Crystal  Space group  Method  Remark  ΔHf [eV atom⁻¹]  lab value
D022 VPt3  I4/mmm  PET-OMat-S (machine-learned potential)  -  -0.5  formation enthalpy -110 kJ/mol (direct synthesis calorimetry at 1473 K)
SnSi6C7  R3m  GGA-PBE  doubtful: it includes the strain energy of another functional's geometry  0.0  -
HfZr2TiS6O2  C2, #5  r²SCAN  doubtful: it includes the strain energy of another functional's geometry  -1.9  -
monoclinic CuF2  -  GGA-PBEsol  -  -1.5  formation enthalpy -542.7 kJ/mol (298 K)
Hf2ZrTiO8  Pm, #6  MACE-MPA-0 (machine-learned potential)  -  -3.5  -
GeSi2  P3m1, #156  GGA-PBE  doubtful: it includes the strain energy of another functional's geometry  0.0  -
ScGaBiAlO6  R3, #146  GGA-PBEsol  -  -2.4  -
Ti2AlN  P63/mmc  MACE-MPA-0 (machine-learned potential)  -  -1.2  -
InSb  -  revPBE  doubtful: it includes the strain energy of another functional's geometry  -0.1  formation enthalpy -29.3 kJ/mol (zincblende, 298 K)
AgPb4O4Cl  P4/n, #85  MACE-MPA-0 (machine-learned potential)  doubtful: it includes the strain energy of another functional's geometry  -1.1  -
TiSnSiO6  P1  GGA-PBE  doubtful: it includes the strain energy of another functional's geometry  -2.3  -
CuSnO2  P4mm, #99  SevenNet-l3i5 (machine-learned potential)  doubtful: it includes the strain energy of another functional's geometry  -0.8  -